Compound, Space group, System, Method, Result, measured
CsCdCl3, R-3m, keeping the CsMnCl3 lattice, B3LYP, computed smallest direct gap 5.045 eV, unstrained CsCdCl3 (P63/mmc): optical gap = 4.75 eV (optical absorption)
Cd2ZnCl6, -, isolated sheet, PBEsol, valence band maximum below the vacuum level 7.93 eV, -
Cu2BiS3, P2_1/c, -, PBEsol, minimum first-shell distance around S 2.122 angstrom; longest S bond length in the first coordination shell 2.282 angstrom, -
ordered Hg0.5Zn0.5S0.5Se0.5, R3m, -2.4% [0001] uniaxial strain, Stillinger-Weber (force field), mean atomic volume 23.6 Å^3/atom, -
HfSTe, -, "isolated sheet, biaxial strain ε∥ = -0.5%", MACE-MPA-0 (machine-learned potential), lowest zone-center optical phonon frequency (negative if imaginary) 96.33 cm^-1, -
BiTaO4, I41/amd, -1% uniaxial strain along [001], PBEsol, a-axis lattice constant 7.477 angstrom; length of lattice vector c 6.696 angstrom; density ρ 8.055 g/cm3; mean nearest-neighbor separation 1.939 angstrom; minimum first-shell distance around O 1.853 angstrom; longest O bond length in the first coordination shell 1.853 angstrom, unstrained BiTaO4 (phase not stated): density = 9.149 g/cm³ (from XRD lattice parameters)
NaSbTe2, R-3m, +1.2% [0001] uniaxial strain, PBEsol, electron effective mass 0.13 mₑ, -
CuAl2-type Pb2Au, -, -, r2SCAN, mean atomic volume 26.2 Å^3/atom, volume = 25.13 Å³/atom (diffraction)
Bh-ordered CoPt, -, -, PBE, magnetic moment per atom 1.11 μ_B/atom, "CoPt (CuAu type, P4/mmm): saturation moment per atom = 1 μB (0 K, ordered state)"
SrSnZr2O6, Pmm2, -, SevenNet-l3i5 (machine-learned potential), lowest zone-center optical phonon frequency (negative if imaginary) 56.08 cm^-1, -
CdZnSn2O6, R3, -0.5% biaxial strain in the (0001) plane, PBEsol, εzz (z normal to the (0001) plane) 0.524 %, -
Cu4As2S, P4/mmm, -, PBE, mean atomic volume 17.2 Å^3/atom, -
ordered LiTa0.5Nb0.5O3, R3, -, PBE, a-axis lattice constant 5.189 angstrom; length of lattice vector c 13.96 angstrom; density ρ 5.873 g/cm3; mean nearest-neighbor separation 1.940 angstrom, -
ordered Si0.5Sn0.5, Fm-3m, -, LDA, mean atomic volume 21.6 Å^3/atom, -
L12 Pt3Pb, Pm-3m, -, PBEsol, mean atomic volume 16.8 Å^3/atom, volume = 16.71 Å³/atom (diffraction)
ScCuS2, P3m1, -, r2SCANh, computed smallest direct gap 2.476 eV, smallest direct gap = 2.3 eV (optical absorption)